[PBEsol] α-Sr2CrO4 [I4/mmm, #139], spins 120° spiral: a-axis length = 3.742 angstrom, c lattice constant = 12.54 angstrom, D_calc = 5.507 g/cm3, mean NN distance = 2.071 angstrom [lab value: Sr2CrO4 (I4/mmm): a = 3.819, c = 12.505 Å (powder XRD)]